First-principles data

At the LDA level, CuSiO3 (Pmn21) (at 1.5 GPa) shows a density of states within about 0.2 eV of the Fermi energy of 0.332 states/eV per atom. According to GGA-PBE, Ag2InN2I (I-4m2) has a density of states within about 0.2 eV of the Fermi energy of 0.319 states/eV per atom. At the GGA-PBEsol level, α′-Ag3In (Pm-3m) shows a density of states within about 0.2 eV of the Fermi energy of 0.291 states/eV per atom. At the GGA-PBE level, Ti2TaNbRu4 (P4/mmm) (+2.4% biaxial strain in the (001) plane) shows a density of states within about 0.2 eV of the Fermi energy of 0.891 states/eV per atom and an avg. in-plane stress (+ = tension) of 5.080 GPa. At the WC level, Sr2TiNbO6 (P4/mmm) (+2.4% biaxial strain in the (110) plane) shows a density of states within about 0.2 eV of the Fermi energy of 0.219 states/eV per atom, a strain energy per atom of 16.81 meV per atom and an avg. in-plane stress (+ = tension) of 8.524 GPa. At the LDA level, antifluorite Mg2Sn (Fm-3m) (at 2 GPa) shows a density of states within about 0.2 eV of the Fermi energy of 0.064 states/eV per atom. According to GGA-PBE, Ti2NbMoC4 (R3m) has a density of states within about 0.2 eV of the Fermi energy of 0.394 states/eV per atom. According to GGA-PBEsol, Nb2W2Mo3 (R3m) (at 10 GPa) has a density of states within about 0.2 eV of the Fermi energy of 0.775 states/eV per atom. At the AM05 level, Pt shows a density of states within about 0.2 eV of the Fermi energy of 1.767 states/eV per atom and a mean Fermi velocity ⟨vF⟩ of 4.359 10⁵ m/s. At the LDA (VWN) level, Mn6InSnC2 (P4/mmm) shows a density of states within about 0.2 eV of the Fermi energy of 0.808 states/eV per atom, a DOS spin polarization near EF of -40.26 % and a maximum local spin moment of 1.157 μ_B. According to AM05, ordered Ta0.25Nb0.75W (Cmmm) (+4.5% shear strain between [001] and [010]) has a density of states within about 0.2 eV of the Fermi energy of 0.662 states/eV per atom, a strain energy per atom of 11.93 meV per atom and a shearing stress of 5.139 GPa. At the PBEsol+D3 level, CuGaO2 (R3m) shows a density of states within about 0.2 eV of the Fermi energy of 0.354 states/eV per atom. According to GGA-PBEsol, ordered Al0.2Ga0.8 (P4/nbm) (on the lattice of InGa4) has a density of states within about 0.2 eV of the Fermi energy of 0.412 states/eV per atom. According to GGA-PBEsol, Co5Pd3 (C2/m) (-3% uniaxial strain along [010]) has a density of states within about 0.2 eV of the Fermi energy of 1.027 states/eV per atom, a DOS spin polarization near EF of -73.03 %, a maximum local spin moment of 1.846 μ_B, a strain energy per atom of 11.02 meV per atom and a stress along the uniaxial loading direction (positive for tension) of -10.02 GPa. At the GGA-PBE level, beta-LiPb shows a density of states within about 0.2 eV of the Fermi energy of 0.356 states/eV per atom, a mean Fermi velocity ⟨vF⟩ of 13.67 10⁵ m/s, a shear modulus (VRH average) of 12.81 GPa, an aggregate Young's modulus Y (VRH) of 33.89 GPa, a C11 of 46.05 GPa and a C12 of 24.79 GPa. At the GGA-PBEsol level, HfC (Fm-3m) (on the lattice of HfN) shows a density of states within about 0.2 eV of the Fermi energy of 0.143 states/eV per atom. According to GGA-PBE, W6PtAl (Pm-3) has a density of states within about 0.2 eV of the Fermi energy of 0.372 states/eV per atom. According to WC, Ta3WVC5 (Imm2) has a density of states within about 0.2 eV of the Fermi energy of 0.448 states/eV per atom. According to rev-vdW-DF2, MnVN2Br2 (P-6m2) (-0.75% biaxial strain in the (0001) plane) has a density of states within about 0.2 eV of the Fermi energy of 0.509 states/eV per atom, a DOS spin polarization near EF of 34.88 %, a maximum local spin moment of 4.175 μ_B, a strain energy per atom of 1.297 meV per atom and an avg. in-plane stress (+ = tension) of -1.588 GPa. According to RPBE, TaW2Re (F-43m) (remark: doubtful) has a density of states within about 0.2 eV of the Fermi energy of 0.428 states/eV per atom. At the revPBE level, a sheet of HfTe2 shows a density of states within about 0.2 eV of the Fermi energy of 0.293 states/eV per atom. At the r²SCAN level, ZrNbH4 (R-3m) shows a density of states within about 0.2 eV of the Fermi energy of 0.336 states/eV per atom. According to PBE+D3, SbAgSn2Al2 (P-6m2) (remark: doubtful) has a density of states within about 0.2 eV of the Fermi energy of 0.341 states/eV per atom. According to LDA, NaSr2CBr (P4mm) (-0.75% uniaxial strain along [100]) has a density of states within about 0.2 eV of the Fermi energy of 0.354 states/eV per atom. According to GGA-PBE, GeNiSi (F-43m) has a density of states within about 0.2 eV of the Fermi energy of 0.341 states/eV per atom and a mean Fermi velocity ⟨vF⟩ of 7.732 10⁵ m/s. According to r²SCAN, wurtzite MnN (+1% biaxial strain in the (0001) plane) has a density of states within about 0.2 eV of the Fermi energy of 0.540 states/eV per atom, a mean Fermi velocity ⟨vF⟩ of 4.085 10⁵ m/s, a DOS spin polarization near EF of 4.69 % and a maximum local spin moment of 2.243 μ_B. In experiments on unstrained MnN (theta-MnN, tetragonally distorted NaCl type, I4/mmm), the ordered moment is 3.3 μB (for Mn, 300 K, neutron powder diffraction). According to GGA-PBE, Pt2PdNiSi4 (Pm) (-2.4% biaxial strain in the (100) plane) has a density of states within about 0.2 eV of the Fermi energy of 0.284 states/eV per atom, a strain energy per atom of 14.17 meV per atom and an avg. in-plane stress (+ = tension) of -6.353 GPa. At the WC level, ordered W0.5Mo0.5 (R-3m) (on the lattice of NbMo) shows a density of states within about 0.2 eV of the Fermi energy of 0.756 states/eV per atom and a mean Fermi velocity ⟨vF⟩ of 7.024 10⁵ m/s. According to r²SCAN, WReTe4 (P-6m2) (at 4.5 GPa) has a density of states within about 0.2 eV of the Fermi energy of 0.583 states/eV per atom. At the optB88-vdW level, rock-salt HfN (Fm-3m) (+2.4% biaxial strain in the (001) plane) shows a density of states within about 0.2 eV of the Fermi energy of 0.310 states/eV per atom, a mean Fermi velocity ⟨vF⟩ of 10.62 10⁵ m/s, a strain energy per atom of 25.33 meV per atom and an avg. in-plane stress (+ = tension) of 13.77 GPa. According to RPBE, InAu2Sn (F-43m) (on the lattice of AgAu2Sn) has a density of states within about 0.2 eV of the Fermi energy of 0.457 states/eV per atom and a mean Fermi velocity ⟨vF⟩ of 11.22 10⁵ m/s. According to GGA-PBEsol, FeNiP2Br2 (Pm) (at 6 GPa) has a density of states within about 0.2 eV of the Fermi energy of 0.536 states/eV per atom.